Computed values

- AlTaO4 (Cmmm): MACE-MPA-0+D3(BJ) (machine-learned potential) volume 10.4 Å³ per atom [measured: AlTaO4 (C2/m): volume = 11.73 Å³/atom (diffraction)]
- half-Heusler ScPdSb: r2SCAN lattice constant a 6.348 Å, density 7.092 g/cm³, mean distance to the nearest neighbour 2.749 Å
- Pb4SSe2Te (P2/m), +1.6% biaxial strain in the (001) plane, other dimensions held: PET-OMat-S (machine-learned potential) energy relative to the unstrained cell 4.574 meV/atom, mean in-plane stress, positive in tension 1.440 GPa
- TiNbMoAl5 (P4/mmm): HSEsol volume 15.4 Å³ per atom
- Hf3S4Te2 (C2/m), +2% biaxial strain in the (100) plane: HISS (remark: doubtful) calculated band gap 0.30 eV
- α-GeTe (R3m), +1% biaxial strain in the (0001) plane: PBEsol energy relative to the unstrained cell 1.610 meV/atom, mean in-plane stress, positive in tension 0.976 GPa
- NbRuBi (F-43m): HSE06 (remark: without LO-TO splitting) top optical phonon 218 cm⁻¹
- Rb3LaBr6 (C2/m): PBEsol volume 41.7 Å³ per atom
- Ti2Cu2C (R-3m), on the lattice of Ti2Au2C: PBEsol resistivity times mean free path, ρλ (along c) 20.07 10⁻¹⁶ Ω m²
- Cu2ZnSiSSe3 (Cm), +0.8% biaxial strain in the (001) plane: LDA volume 19.6 Å³ per atom
- MgCd4Se2Te3 (R3m), at 2 GPa: HSE06 lattice constant a 4.444 Å, lattice constant c 54.44 Å, density 5.429 g/cm³, mean distance to the nearest neighbour 2.695 Å, shortest distance from Se to its first shell of neighbours 2.625 Å, longest distance from Se to its first shell of neighbours 2.677 Å
- chalcopyrite CuInS2 (I-42d), +1% biaxial strain in the (001) plane: GW (G₀W₀@HSE06) calculated band gap 1.00 eV [measured: unstrained CuInS2 (chalcopyrite, I-42d): band gap = 1.5 eV (298 K)]